Simulation summary

[RPA] fluorite thorium(IV) oxide, single point on the r2SCAN geometry: compression modulus = 207 GPa [observed: bulk modulus = 193 GPa (fluorite)]
[PBE] eulytine (bismuth orthosilicate): compression modulus = 54 GPa
[LDA] chalcopyrite cadmium tin diarsenide: single-crystal elastic constant C33 = 80.2 GPa, single-crystal elastic constant C44 = 35.3 GPa, single-crystal elastic constant C66 = 35.2 GPa
[LDA] Cs2 Se8 Sn3 Zn1 (P2₁2₁2₁): average volume per atom = 29.9 Å³/atom [observed: volume = 32.44 Å³/atom (293 K, diffraction)]